rocksalt CrN (Fm-3m), Si-on-Cr substitution (Si_Cr), site fraction 1/16 by PBEsol+DMFT (remark: not the ground state) → largest lasting magnetic moment of any d shell in the paramagnetic regime 2.639 Bohr magnetons, largest instantaneous d-shell magnetic moment 2.908 Bohr magnetons
Ag2Cu3F8 (C2/m) by HSE → maximum spin magnetic moment on a single atom 0.842 Bohr magnetons
orthorhombic perovskite ScAlO3, Li-on-Sc substitution (Li_Sc), site fraction 1/8 by HISS → computed largest Eg near the Fermi energy 4.816 eV, computed energy separation between the highest filled and lowest empty states 2.674 eV, total spin moment per cell 2 Bohr magnetons, maximum spin magnetic moment on a single atom 0.767 Bohr magnetons
CaMgAu2 (R-3m), (11-20) facet, 11.6 Å thick by HSEsol → computed band gap 0.00 eV
Ti4N2PSb (P-6m2), Se-on-P substitution (Se_P), site fraction 1/4 by r2SCAN+rVV10 → ΔE_sub -0.09 eV
Mg3HgS4 (P-43m), Na substituting for Mg, 1 in 12 by PET-OMAD-S (machine-learned potential) → ΔE_sub 1.79 eV
Hf3ZrNb2N6 (P-6m2), neutral Hf-site vacancy (V_Hf) (site 2 of 2), 48-site supercell, all Δμ = 0 relative to the elemental phases by r2SCAN+SOC → defect formation energy 3.25 eV
Ag2Cu7Al3 (Imm2) by PET-MAD-S 1.6 (machine-learned potential) → E_f -0.11 eV/atom
NaTiIrSn (F-43m) by HSE → computed band gap 1.71 eV
Pd2Ni6N (Fm-3m), (111) facet, 4.2 Å thick by GGA-PBEsol → computed band gap 0.00 eV
LaZnAl2Si (I4mm), neutral Si-on-Zn antisite (Si_Zn), cell size N_atoms = 25 by WC → electronic density of states near the Fermi level (within about 0.4 eV) 0.427 states/eV per atom
beta-NaFeO2-type CdGeN2, (010) facet, 13.7 Å thick by HSEsol+SOC → EA 4.32 eV
BaPdSn3 (I4mm) by r²SCAN → length of lattice vector a 4.925 Å, lattice parameter c 11.25 Å, density 7.300 g/cm^3, avg. NN distance rNN 2.873 Å, minimum nearest-neighbour distance 2.666 Å [experimental value: a = 4.879 Å (X-ray powder diffraction)]
PbSnTe2 (Amm2), sheet, 3 layers by GGA-PBEsol (remark: doubtful) → ionization potential (IP) 3.73 eV
ordered GaAs0.5Sb0.5 (P21), (100) facet, 11.4 Å thick by HISS+SOC (remark: doubtful: it includes the strain energy of another functional's geometry) → specific surface energy 0.10 J m-2
Sc2PBi (P63/mmc) by GGA-PBEsol → average volume per atom 21.7 Å^3/atom